Relaxed structures from a DFT study of interstitial Ag in ZnTe (F-43m)

They can include metastable forms and reference structures, such as a clean host or a free molecule. Learned potentials proposed many of the starting structures, and made any amorphous part.

A periodic cell (AgTe27Zn27, charge +1), relaxed in r2SCAN+rVV10 with forces of up to 0.12 eV/Å left:
55
Lattice="9.1221 0 -9.1221 0 9.1221 -9.1221 9.1221 9.1221 0" pbc="T T T"
Te 13.672 13.672 -16.757
Te 10.639 10.628 -16.731
Te 16.725 16.714 -16.73
Te 10.646 7.591 -13.682
Te 7.595 10.64 -13.681
Te 13.677 10.607 -13.683
Te 10.608 13.674 -13.7
Ag 13.673 13.702 -13.668
Te 16.756 13.68 -13.672
Te 13.685 16.756 -13.684
Zn 9.128 9.127 -12.19
Zn 6.141 6.152 -12.106
Zn 12.108 12.121 -12.102
Te 4.566 10.64 -10.651
Te 10.648 4.558 -10.65
Te 7.633 7.628 -10.611
Te 13.684 7.59 -10.649
Te 10.623 10.613 -10.622
Te 16.729 10.627 -10.64
Te 7.599 13.677 -10.646
Te 13.697 13.681 -10.606
Te 10.638 16.717 -10.642
Zn 6.11 3.015 -9.103
Zn 3.021 6.103 -9.105
Zn 9.125 6.055 -9.123
Zn 6.058 9.128 -9.117
Zn 12.192 9.123 -9.127
Zn 9.122 12.188 -9.122
Zn 9.123 18.238 -9.122
Te 7.597 4.56 -7.597
Te 4.564 7.592 -7.599
Te 10.613 7.624 -7.633
Te 7.619 10.619 -7.621
Te 13.679 10.641 -7.598
Te 10.644 13.676 -7.6
Zn 6.107 0.018 -6.108
Zn 9.103 3.012 -6.109
Zn 3.046 3.052 -6.077
Zn 0.015 6.101 -6.1
Zn 6.075 6.08 -6.073
Zn 12.11 6.142 -6.141
Zn 3.021 9.106 -6.102
Zn 9.119 9.126 -6.058
Zn 6.133 12.115 -6.126
Te 4.562 4.556 -4.563
Te 7.599 7.591 -4.564
Te 10.646 10.642 -4.567
Zn 3.017 0.019 -3.018
Zn 0.018 3.018 -3.017
Zn 6.079 3.053 -3.045
Zn 3.05 6.08 -3.047
Zn 9.11 6.1 -3.025
Zn 6.102 9.108 -3.023
Zn 3.018 3.015 -0.021
Zn 6.099 6.097 -0.014

A periodic cell (AgTe27Zn27, charge -1), relaxed in r2SCAN+rVV10 with forces of up to 0.12 eV/Å left:
55
Lattice="9.1221 0 -9.1221 0 9.1221 -9.1221 9.1221 9.1221 0" pbc="T T T"
Te 13.754 13.694 -16.835
Te 10.65 10.688 -16.719
Te 16.742 16.752 -16.728
Zn 12.15 9.135 -15.216
Zn 12.298 15.148 -15.081
Te 16.857 13.678 -13.76
Te 10.645 7.629 -13.68
Te 13.688 10.565 -13.678
Te 7.615 10.65 -13.667
Ag 13.642 13.421 -13.707
Te 13.675 16.915 -13.692
Te 10.544 13.687 -13.617
Zn 15.024 15.073 -12.343
Zn 12.165 6.109 -12.16
Zn 9.049 9.059 -12.145
Zn 15.231 9.133 -12.138
Zn 12.077 12.129 -12.055
Te 7.506 7.468 -10.735
Te 10.645 4.581 -10.641
Te 13.684 7.629 -10.641
Te 10.582 10.548 -10.601
Te 4.579 10.651 -10.626
Te 16.728 10.692 -10.643
Te 7.613 13.684 -10.638
Te 10.641 16.754 -10.628
Te 13.605 13.673 -10.511
Zn 6.101 9.064 -9.188
Zn 9.125 0.052 -9.12
Zn 6.061 3.062 -9.093
Zn 3.01 6.113 -9.059
Zn 9.104 6.114 -9.139
Zn 12.141 9.079 -9.068
Zn 9.124 12.157 -9.115
Te 7.637 10.557 -7.652
Te 7.603 4.577 -7.6
Te 10.684 7.502 -7.552
Te 4.566 7.628 -7.598
Te 13.67 10.639 -7.613
Te 10.645 13.674 -7.6
Zn 6.177 12.151 -6.162
Zn 6.101 0.079 -6.096
Zn 3.052 3.049 -6.077
Zn 9.108 3.069 -6.06
Zn 0.067 6.112 -6.112
Zn 6.088 6.108 -6.079
Zn 9.173 9.087 -6.097
Te 4.564 4.574 -4.559
Te 7.607 7.624 -4.558
Te 10.639 10.646 -4.574
Zn 0.034 3.066 -3.065
Zn 3.029 0.082 -3.023
Zn 6.085 3.057 -3.037
Zn 9.084 6.12 -3.005
Zn 6.122 6.125 -0.051
Zn 3.062 3.073 -0.016

A periodic cell (AgTe27Zn27, charge -1, atomic moments summing to 1.1 μB), relaxed in r2SCAN+rVV10 with forces of up to 0.12 eV/Å left:
55
Lattice="9.1221 0 -9.1221 0 9.1221 -9.1221 9.1221 9.1221 0" pbc="T T T"
Te 13.741 13.701 -16.797
Te 10.653 10.676 -16.714
Te 16.736 16.748 -16.734
Zn 12.151 9.126 -15.216
Zn 12.185 15.195 -15.185
Te 10.644 7.607 -13.688
Te 7.605 10.646 -13.678
Te 13.695 10.589 -13.673
Ag 13.642 13.525 -13.718
Te 16.801 13.67 -13.724
Te 13.682 16.818 -13.685
Te 10.572 13.699 -13.628
Zn 12.17 6.103 -12.162
Zn 9.085 9.087 -12.174
Zn 6.087 12.17 -12.157
Zn 15.145 15.153 -12.219
Zn 15.226 9.128 -12.141
Zn 12.08 12.103 -12.093
Te 7.566 7.54 -10.678
Te 10.654 4.572 -10.64
Te 13.688 7.624 -10.639
Te 4.568 10.645 -10.637
Te 10.598 10.573 -10.604
Te 16.732 10.674 -10.636
Te 7.611 13.679 -10.636
Te 13.641 13.669 -10.564
Te 10.633 16.747 -10.634
Zn 6.072 9.089 -9.157
Zn 9.13 0.042 -9.116
Zn 6.077 3.048 -9.1
Zn 3.006 6.099 -9.1
Zn 9.116 6.084 -9.128
Zn 12.169 9.106 -9.094
Zn 9.121 12.162 -9.124
Te 7.603 4.57 -7.591
Te 4.558 7.606 -7.601
Te 10.656 7.57 -7.587
Te 7.641 10.576 -7.644
Te 13.68 10.647 -7.595
Te 10.644 13.674 -7.602
Zn 6.15 12.108 -6.163
Zn 6.094 0.035 -6.095
Zn 3.046 3.056 -6.078
Zn 9.115 3.058 -6.064
Zn 0.024 6.098 -6.116
Zn 6.082 6.103 -6.074
Zn 9.151 9.108 -6.074
Te 4.569 4.567 -4.554
Te 7.605 7.623 -4.556
Te 10.651 10.649 -4.564
Zn 3.029 0.036 -3.03
Zn 0.024 3.051 -3.046
Zn 9.076 6.108 -3.013
Zn 3.06 3.06 -0.007
Zn 6.113 6.109 -0.049

A periodic cell (AgTe27Zn27, charge -3), relaxed in r2SCAN+rVV10 with forces of up to 0.11 eV/Å left:
55
Lattice="9.1221 0 -9.1221 0 9.1221 -9.1221 9.1221 9.1221 0" pbc="T T T"
Te 13.823 13.744 -16.853
Te 16.756 16.774 -16.755
Te 10.679 10.743 -16.688
Zn 12.151 9.146 -15.22
Zn 12.355 15.129 -15.022
Te 16.864 13.684 -13.779
Te 10.649 7.631 -13.693
Te 7.638 10.644 -13.673
Te 13.707 10.559 -13.664
Ag 13.624 13.354 -13.738
Te 13.709 16.978 -13.657
Te 10.523 13.737 -13.549
Zn 14.976 15.032 -12.387
Zn 12.157 6.105 -12.173
Zn 6.064 12.129 -12.174
Zn 9.039 9.029 -12.145
Zn 15.235 9.141 -12.133
Zn 12.043 12.12 -12.063
Te 7.511 7.435 -10.732
Te 13.68 7.651 -10.65
Te 10.66 4.584 -10.63
Te 10.581 10.527 -10.596
Te 4.569 10.641 -10.6
Te 16.735 10.719 -10.636
Te 7.598 13.656 -10.648
Te 10.611 16.77 -10.616
Te 13.587 13.678 -10.503
Zn 6.102 9.031 -9.2
Zn 9.147 0.103 -9.1
Zn 6.047 3.076 -9.095
Zn 12.227 3.11 -9.118
Zn 2.981 6.111 -9.073
Zn 9.12 6.118 -9.12
Zn 12.127 9.06 -9.059
Zn 9.107 12.133 -9.137
Te 7.648 10.531 -7.658
Te 7.611 4.58 -7.585
Te 4.553 7.627 -7.599
Te 13.672 10.641 -7.611
Te 10.638 13.66 -7.608
Te 10.725 7.477 -7.513
Zn 6.183 12.134 -6.204
Zn 6.114 0.077 -6.115
Zn 0.056 6.113 -6.14
Zn 6.07 6.102 -6.087
Zn 9.182 9.065 -6.109
Zn 12.162 12.161 -6.087
Zn 9.124 3.107 -6.016
Te 4.566 4.563 -4.554
Te 7.593 7.645 -4.563
Te 10.638 10.648 -4.57
Zn 0.03 3.083 -3.077
Zn 3.006 0.077 -3.008
Zn 9.012 6.125 -2.998
Zn 6.131 6.136 -0.115

A periodic cell (AgTe27Zn27, charge -2, atomic moments summing to 0.5 μB), relaxed in r2SCAN+rVV10:
55
Lattice="9.1221 0 -9.1221 0 9.1221 -9.1221 9.1221 9.1221 0" pbc="T T T"
Te 13.776 13.708 -16.842
Te 10.661 10.7 -16.708
Te 16.745 16.757 -16.733
Zn 12.155 9.137 -15.212
Zn 12.296 15.138 -15.082
Te 16.861 13.678 -13.765
Te 10.648 7.629 -13.679
Te 7.62 10.649 -13.67
Te 13.697 10.569 -13.669
Ag 13.629 13.417 -13.723
Te 13.681 16.927 -13.687
Te 10.533 13.702 -13.596
Zn 15.009 15.056 -12.354
Zn 12.165 6.109 -12.159
Zn 6.084 12.167 -12.159
Zn 9.048 9.056 -12.147
Zn 15.227 9.129 -12.142
Zn 12.07 12.126 -12.067
Te 7.506 7.463 -10.737
Te 10.649 4.581 -10.636
Te 13.685 7.638 -10.638
Te 10.584 10.548 -10.599
Te 4.576 10.648 -10.621
Te 16.729 10.697 -10.641
Te 7.614 13.68 -10.635
Te 10.636 16.758 -10.624
Te 13.599 13.673 -10.502
Zn 6.101 9.058 -9.192
Zn 9.129 0.061 -9.117
Zn 6.057 3.066 -9.095
Zn 3.004 6.111 -9.06
Zn 9.105 6.117 -9.138
Zn 12.137 9.078 -9.071
Zn 9.119 12.149 -9.122
Te 7.641 10.555 -7.652
Te 7.608 4.578 -7.597
Te 4.568 7.629 -7.596
Te 13.673 10.642 -7.609
Te 10.647 13.671 -7.599
Te 10.692 7.503 -7.546
Zn 6.168 12.14 -6.169
Zn 6.101 0.074 -6.099
Zn 3.05 3.047 -6.079
Zn 0.063 6.109 -6.118
Zn 6.087 6.107 -6.079
Zn 9.172 9.085 -6.103
Zn 9.113 3.076 -6.05
Te 4.569 4.574 -4.553
Te 7.609 7.633 -4.557
Te 10.642 10.647 -4.571
Zn 0.031 3.07 -3.07
Zn 3.026 0.075 -3.024
Zn 9.063 6.117 -3.006
Zn 6.122 6.122 -0.07
Zn 3.073 3.08 -0.01

A periodic cell (AgTe27Zn27, atomic moments summing to 0.5 μB), relaxed in r2SCAN+rVV10 with forces of up to 0.11 eV/Å left:
55
Lattice="9.1221 0 -9.1221 0 9.1221 -9.1221 9.1221 9.1221 0" pbc="T T T"
Te 13.704 13.679 -16.788
Te 10.645 10.658 -16.723
Te 16.732 16.74 -16.724
Te 10.645 7.606 -13.684
Te 7.6 10.648 -13.676
Te 13.686 10.587 -13.68
Ag 13.661 13.548 -13.697
Te 10.581 13.676 -13.665
Te 16.794 13.67 -13.713
Te 13.678 16.797 -13.689
Zn 12.171 6.099 -12.163
Zn 9.093 9.098 -12.178
Zn 15.169 15.179 -12.194
Zn 12.092 12.114 -12.085
Te 7.574 7.559 -10.671
Te 10.647 4.573 -10.645
Te 13.688 7.608 -10.64
Te 4.571 10.648 -10.643
Te 10.6 10.581 -10.609
Te 16.729 10.663 -10.64
Te 7.609 13.685 -10.639
Te 13.652 13.669 -10.568
Te 10.644 16.74 -10.637
Zn 6.068 9.1 -9.15
Zn 9.126 0.028 -9.121
Zn 6.084 3.043 -9.098
Zn 3.018 6.103 -9.092
Zn 9.112 6.078 -9.133
Zn 12.178 9.11 -9.099
Zn 9.125 12.174 -9.118
Te 7.598 4.572 -7.599
Te 4.562 7.607 -7.599
Te 10.641 7.578 -7.604
Te 7.634 10.583 -7.641
Te 13.677 10.645 -7.599
Te 10.643 13.679 -7.6
Zn 6.155 12.117 -6.15
Zn 6.091 0.04 -6.089
Zn 9.104 3.043 -6.086
Zn 3.046 3.056 -6.077
Zn 0.029 6.101 -6.102
Zn 6.082 6.099 -6.074
Zn 12.171 6.095 -6.079
Zn 3.027 9.121 -6.096
Zn 9.146 9.111 -6.067
Te 4.565 4.568 -4.559
Te 7.606 7.608 -4.556
Te 10.647 10.646 -4.567
Zn 3.035 0.041 -3.032
Zn 0.026 3.045 -3.04
Zn 6.087 3.06 -3.037
Zn 9.108 6.109 -3.016
Zn 6.106 9.123 -3.017
Zn 3.039 3.044 -0.019
Zn 6.111 6.109 -0.018

A periodic cell (AgTe27Zn27, charge -1), relaxed in r2SCAN+rVV10:
55
Lattice="9.1221 0 -9.1221 0 9.1221 -9.1221 9.1221 9.1221 0" pbc="T T T"
Te 10.617 10.683 -16.768
Te 13.562 13.691 -16.699
Te 16.705 16.89 -16.746
Zn 12.092 9.142 -15.229
Zn 15.194 12.21 -15.235
Te 10.513 7.572 -13.823
Te 13.627 10.68 -13.755
Te 7.575 10.679 -13.721
Te 10.607 13.715 -13.727
Te 13.668 16.754 -13.705
Te 16.664 13.682 -13.585
Zn 12.073 6.16 -12.27
Zn 9.108 9.14 -12.241
Zn 15.138 9.19 -12.234
Zn 12.129 12.192 -12.213
Zn 9.105 3.062 -12.14
Zn 6.043 6.122 -12.14
Te 13.518 7.738 -10.825
Te 7.627 13.698 -10.772
Te 10.639 4.601 -10.681
Te 7.589 7.642 -10.676
Te 16.687 10.645 -10.684
Te 4.553 10.682 -10.66
Te 10.583 10.684 -10.712
Te 13.657 13.691 -10.676
Te 10.634 16.759 -10.668
Ag 15.06 6.248 -9.251
Zn 9.107 0.064 -9.15
Zn 3.069 6.122 -9.165
Zn 9.115 6.127 -9.159
Zn 12.111 9.193 -9.21
Zn 9.101 12.219 -9.151
Zn 15.186 12.182 -9.157
Zn 12.14 3.086 -9.142
Zn 6.067 9.148 -9.147
Zn 7.453 13.775 -7.758
Te 13.654 10.649 -7.654
Te 10.745 13.682 -7.666
Te 7.574 4.598 -7.649
Te 4.54 7.64 -7.623
Te 10.644 7.635 -7.646
Te 7.604 10.592 -7.617
Zn 8.978 15.118 -6.229
Zn 6.058 0.067 -6.104
Zn 3.072 3.06 -6.107
Zn 9.091 3.079 -6.125
Zn 6.064 6.125 -6.103
Zn 12.117 6.128 -6.086
Zn 9.131 9.116 -6.096
Te 4.541 4.598 -4.579
Te 7.58 7.636 -4.578
Te 10.624 10.679 -4.588
Zn 3.031 0.049 -3.065
Zn 6.078 3.078 -3.073
Zn 9.129 6.128 -3.09

A periodic cell (AgTe27Zn27, atomic moments summing to 0.6 μB), relaxed in r2SCAN+rVV10 with forces of up to 0.13 eV/Å left:
55
Lattice="9.1221 0 -9.1221 0 9.1221 -9.1221 9.1221 9.1221 0" pbc="T T T"
Te 10.61 10.677 -16.763
Te 13.582 13.678 -16.718
Te 16.723 16.847 -16.734
Zn 12.115 9.15 -15.251
Zn 18.203 15.249 -15.253
Zn 15.121 12.168 -15.206
Te 10.591 7.619 -13.745
Te 7.574 10.679 -13.729
Te 13.624 10.656 -13.717
Te 10.611 13.718 -13.729
Te 16.681 13.698 -13.684
Te 13.66 16.757 -13.713
Zn 12.112 6.128 -12.224
Zn 9.083 9.153 -12.223
Zn 15.158 9.168 -12.212
Zn 12.132 12.213 -12.207
Zn 18.23 12.184 -12.173
Zn 15.167 15.249 -12.174
Te 13.562 7.707 -10.775
Te 7.618 13.678 -10.758
Te 10.622 4.597 -10.68
Te 7.583 7.633 -10.677
Te 4.537 10.675 -10.677
Te 10.621 10.657 -10.713
Te 16.688 10.661 -10.686
Te 13.659 13.706 -10.676
Te 10.623 16.754 -10.677
Zn 9.116 0.058 -9.169
Zn 12.126 3.063 -9.163
Zn 3.04 6.128 -9.169
Zn 9.103 6.118 -9.152
Ag 15.104 6.208 -9.234
Zn 6.051 9.152 -9.164
Zn 12.128 9.17 -9.178
Zn 9.132 12.171 -9.217
Zn 15.184 12.192 -9.157
Zn 7.45 13.819 -7.764
Te 10.65 13.701 -7.656
Te 7.573 4.594 -7.643
Te 4.538 7.635 -7.633
Te 10.623 7.638 -7.644
Te 7.581 10.655 -7.635
Te 13.652 10.666 -7.649
Zn 6.044 0.06 -6.101
Zn 3.041 3.066 -6.107
Zn 9.094 3.084 -6.123
Zn 6.063 6.119 -6.113
Zn 12.121 6.133 -6.095
Zn 9.114 9.143 -6.101
Te 4.535 4.6 -4.593
Te 7.573 7.637 -4.592
Te 10.623 10.675 -4.594
Zn 6.049 3.062 -3.089
Zn 9.121 6.131 -3.096
Zn 12.142 9.159 -3.071

A periodic cell (AgTe27Zn27, charge +1), relaxed in r2SCAN+rVV10 with forces of up to 0.18 eV/Å left:
55
Lattice="9.1221 0 -9.1221 0 9.1221 -9.1221 9.1221 9.1221 0" pbc="T T T"
Zn 9.186 9.194 -18.114
Te 13.636 13.635 -16.685
Te 16.692 16.696 -16.658
Te 10.674 10.656 -16.637
Zn 15.204 12.147 -15.183
Zn 9.079 12.159 -15.161
Te 10.595 7.575 -13.669
Te 7.574 10.609 -13.672
Te 13.653 10.639 -13.668
Te 10.658 13.635 -13.672
Te 16.689 13.66 -13.654
Te 13.658 16.693 -13.66
Zn 15.152 9.152 -12.166
Zn 18.241 12.164 -12.163
Zn 9.177 15.138 -12.193
Zn 6.06 6.077 -12.133
Zn 9.082 9.103 -12.141
Zn 12.146 12.138 -12.101
Te 10.61 4.536 -10.617
Te 7.575 7.579 -10.62
Te 13.6 7.576 -10.646
Te 4.542 10.617 -10.622
Te 10.596 10.618 -10.627
Te 16.715 10.657 -10.6
Te 7.561 13.622 -10.638
Te 13.67 13.658 -10.619
Te 10.691 16.706 -10.592
Zn 6.037 3.041 -9.067
Zn 3.055 6.028 -9.057
Zn 15.081 6.023 -9.078
Zn 9.09 6.072 -9.103
Zn 6.065 9.107 -9.107
Zn 12.102 9.12 -9.092
Zn 9.099 12.138 -9.087
Te 7.585 4.536 -7.578
Te 4.553 7.58 -7.576
Te 10.608 7.574 -7.584
Te 7.573 10.615 -7.585
Te 13.641 10.614 -7.592
Te 10.615 13.648 -7.585
Zn 6.04 6.036 -6.069
Zn 12.139 6.091 -6.065
Zn 9.111 9.124 -6.074
Zn 12.126 12.135 -6.067
Zn 3.042 9.07 -6.029
Zn 15.141 9.13 -6.05
Zn 9.111 15.148 -6.049
Te 4.519 4.525 -4.554
Te 7.575 7.57 -4.566
Te 10.614 10.616 -4.541
Zn 6.031 3.003 -3.058
Zn 2.979 6.035 -3.055
Zn 3.041 0.012 -3.046
Ag 7.705 7.585 -1.413
Zn 3.02 3.025 -0.008

A periodic cell (AgTe64Zn64, charge +1), relaxed in r2SCAN+rVV10:
129
Lattice="-12.1628 0 12.1628 0 12.1628 12.1628 -12.1628 12.1628 0" pbc="T T T"
Zn -0.011 0.008 0.009
Zn -3.034 3.032 0.008
Zn -6.053 6.052 0.026
Zn -9.148 9.148 0.021
Zn -3.034 0.007 3.033
Zn -6.073 3.042 3.042
Zn -0.011 3.031 3.031
Zn -9.12 6.087 3.046
Zn -3.043 6.072 3.042
Zn -12.161 9.129 3.042
Zn -6.087 9.12 3.047
Zn -9.13 12.16 3.042
Te -4.564 4.562 4.564
Te -7.602 7.601 4.563
Te -10.64 10.638 4.563
Te -13.684 13.68 4.562
Zn -0.029 6.051 6.05
Zn -6.054 0.026 6.052
Zn -9.12 3.048 6.085
Zn -3.043 3.042 6.072
Zn -12.157 6.086 6.084
Zn -6.084 6.085 6.082
Zn -15.182 9.146 6.057
Zn -9.122 9.122 6.081
Zn -3.048 9.12 6.085
Zn -12.162 12.161 6.073
Zn -6.086 12.156 6.084
Zn -9.149 15.18 6.056
Te -7.602 4.561 7.602
Te -10.64 7.601 7.602
Te -4.563 7.6 7.602
Te -13.679 10.64 7.6
Te -7.602 10.639 7.602
Te -16.724 13.686 7.601
Te -10.643 13.676 7.6
Te -13.689 16.721 7.6
Zn -12.161 3.042 9.129
Zn -6.087 3.048 9.119
Zn -9.121 6.082 9.12
Zn -3.047 6.087 9.119
Zn -12.159 9.12 9.118
Zn -6.082 9.121 9.12
Zn -0.023 9.147 9.146
Zn -15.189 12.178 9.105
Zn -9.12 12.159 9.118
Zn -3.043 12.16 9.128
Zn -12.174 15.193 9.104
Zn -6.056 15.179 9.147
Zn -9.153 0.024 9.151
Zn -15.179 6.053 9.15
Zn -18.182 9.194 9.184
Zn -9.19 18.185 9.187
Te -10.639 4.561 10.639
Te -13.678 7.598 10.644
Te -7.602 7.601 10.64
Te -10.639 10.637 10.639
Te -4.563 10.638 10.64
Te -19.766 13.685 10.643
Te -13.682 13.683 10.645
Te -7.6 13.675 10.642
Te -16.727 16.725 10.639
Te -13.687 19.765 10.641
Te -16.692 10.672 10.675
Te -10.674 16.692 10.674
Zn -9.13 3.042 12.16
Zn -12.161 6.072 12.16
Zn -6.086 6.086 12.155
Zn -15.191 9.106 12.176
Zn -9.12 9.12 12.157
Zn -3.043 9.128 12.159
Zn -18.26 12.178 12.177
Zn -12.157 12.159 12.156
Zn -6.074 12.161 12.16
Zn -15.209 15.21 12.159
Zn -9.105 15.193 12.173
Zn -12.178 18.262 12.176
Te -13.684 4.559 13.683
Te -16.723 7.599 13.689
Te -10.644 7.599 13.677
Te -19.766 10.64 13.687
Te -13.684 10.645 13.682
Te -7.6 10.64 13.678
Te -22.805 13.68 13.683
Te -16.722 13.684 13.685
Te -10.645 13.684 13.682
Te -4.562 13.68 13.683
Te -19.766 16.722 13.678
Te -13.685 16.722 13.685
Te -7.601 16.722 13.689
Te -16.725 19.764 13.678
Te -10.642 19.765 13.687
Te -13.684 22.801 13.684
Zn -9.152 6.053 15.177
Zn -12.178 9.105 15.188
Zn -6.059 9.145 15.181
Zn -15.21 12.16 15.209
Zn -9.107 12.177 15.187
Zn -18.262 15.193 15.194
Zn -12.16 15.21 15.208
Zn -15.195 18.26 15.194
Te -13.69 7.599 16.723
Te -16.728 10.637 16.727
Te -10.676 10.672 16.69
Te -19.767 13.675 16.724
Te -13.685 13.684 16.722
Te -7.601 13.687 16.723
Te -22.811 16.715 16.718
Te -16.7 16.695 16.7
Te -10.639 16.726 16.727
Te -19.772 19.759 16.685
Te -13.679 19.764 16.724
Te -16.72 22.806 16.72
Zn -9.191 9.188 18.178
Zn -18.19 18.185 18.19
Zn -12.179 12.177 18.259
Zn -15.195 15.194 18.261
Te -13.687 10.64 19.766
Te -16.724 13.675 19.767
Te -10.643 13.686 19.765
Te -19.769 16.679 19.77
Te -13.678 16.722 19.766
Te -22.851 19.758 19.758
Ag -19.776 19.777 19.776
Te -16.685 19.76 19.772
Te -19.769 22.846 19.761
Te -13.684 13.681 22.804
Te -16.719 16.716 22.81
Te -19.759 19.759 22.847
Te -22.811 22.808 22.811

A periodic cell (AgTe64Zn64, charge -1), relaxed in r2SCAN+rVV10:
129
Lattice="-12.1628 0 12.1628 0 12.1628 12.1628 -12.1628 12.1628 0" pbc="T T T"
Zn -3.033 3.036 0.011
Zn -12.149 12.164 0.014
Zn -12.164 9.119 3.047
Zn -6.079 9.113 3.035
Zn -9.124 12.125 3.039
Zn -15.204 12.159 3.045
Zn -12.188 15.184 3.049
Te -4.561 4.556 4.559
Te -7.602 7.593 4.561
Te -10.651 10.629 4.567
Te -13.702 13.66 4.564
Zn -6.077 6.076 6.085
Zn -0.03 6.077 6.108
Zn -9.127 9.113 6.083
Zn -12.182 12.149 6.089
Zn -6.062 12.1 6.099
Zn -15.203 15.199 6.082
Te -7.604 4.556 7.602
Te -10.648 7.583 7.599
Te -4.558 7.599 7.604
Te -13.71 10.614 7.583
Te -7.606 10.616 7.618
Te -16.725 13.674 7.601
Te -10.654 13.67 7.592
Te -13.7 16.715 7.62
Zn -12.152 3.038 9.13
Zn -9.123 6.076 9.133
Zn -12.191 9.104 9.104
Zn -6.084 9.107 9.135
Zn -15.212 12.14 9.114
Zn -21.281 12.161 9.123
Zn -9.147 12.158 9.102
Zn -3.039 12.158 9.124
Zn -18.244 15.199 9.123
Zn -12.169 15.184 9.116
Zn -15.202 18.239 9.126
Zn -12.153 21.273 9.12
Zn -6.083 15.159 9.178
Zn -9.146 18.24 9.176
Te -10.648 4.557 10.646
Te -13.746 7.583 10.581
Te -7.606 7.597 10.649
Te -16.743 10.615 10.616
Te -10.673 10.649 10.595
Te -4.558 10.632 10.648
Te -19.761 13.662 10.625
Te -13.696 13.666 10.63
Te -16.708 16.715 10.628
Te -13.681 19.759 10.645
Te -7.618 13.634 10.657
Te -10.662 16.7 10.659
Zn -12.221 6.094 12.104
Zn -6.057 6.078 12.137
Zn -15.222 9.105 12.135
Zn -9.163 9.142 12.12
Zn -18.237 12.15 12.145
Zn -12.181 12.146 12.145
Zn -21.278 15.184 12.14
Zn -21.279 9.119 12.162
Zn -6.092 12.137 12.176
Zn -15.21 15.184 12.157
Zn -9.127 15.182 12.162
Zn -12.167 18.231 12.162
Zn -6.085 18.228 12.154
Zn -15.205 21.272 12.174
Te -10.787 7.706 13.538
Te -19.723 16.683 13.574
Te -13.68 4.555 13.677
Te -16.727 7.583 13.678
Te -19.758 10.629 13.675
Te -7.619 10.62 13.667
Te -13.731 10.65 13.654
Te -22.795 13.678 13.696
Te -16.735 13.671 13.673
Te -10.651 13.656 13.675
Te -4.564 13.671 13.68
Te -13.669 16.7 13.665
Te -7.606 16.708 13.682
Te -16.72 19.754 13.693
Te -10.644 19.759 13.682
Te -13.681 22.801 13.687
Ag -9.246 6.199 15.096
Zn -15.193 6.075 15.202
Zn -12.206 9.143 15.162
Zn -6.07 9.153 15.204
Zn -9.126 12.138 15.199
Zn -15.224 12.16 15.18
Zn -18.246 15.211 15.223
Zn -12.165 15.182 15.199
Zn -6.08 15.194 15.204
Zn -15.153 18.24 15.184
Zn -9.125 18.239 15.201
Zn -19.897 16.79 16.596
Te -13.677 7.596 16.719
Te -16.707 10.616 16.719
Te -10.659 10.621 16.706
Te -19.75 13.572 16.738
Te -13.67 13.636 16.71
Te -7.607 13.67 16.718
Te -16.593 16.688 16.704
Te -10.644 16.709 16.719
Te -13.679 19.764 16.727
Te -19.751 19.894 16.74
Te -16.712 22.813 16.724
Te -22.918 16.678 16.773
Zn -18.352 18.119 18.145
Zn -15.189 9.107 18.239
Zn -12.149 12.138 18.233
Zn -21.262 15.207 18.246
Zn -15.15 15.161 18.242
Zn -9.121 15.195 18.245
Zn -12.172 18.228 18.241
Zn -15.248 21.246 18.248
Zn -18.246 24.316 18.243
Zn -9.123 9.154 18.257
Te -16.793 19.697 19.697
Te -13.678 10.633 19.767
Te -16.725 13.673 19.764
Te -10.646 13.673 19.761
Te -13.678 16.706 19.774
Te -22.798 19.754 19.768
Te -19.766 22.814 19.777
Te -19.787 16.685 19.903
Zn -15.265 18.232 21.225
Zn -18.241 21.247 21.241
Te -13.677 13.674 22.811
Te -16.714 16.705 22.812
Te -19.761 19.764 22.81
Te -22.803 22.801 22.807
